PBEsol gives YSeH (space group No. 187) (+2.4% [11-20] uniaxial strain) an average volume per atom of 16 Å³ per atom. PBE gives TaInO4 (space group No. 115) an average volume per atom of 12 Å³ per atom. In experiments on TaInO4 (P2/c), the volume is 11.98 Å³/atom (diffraction).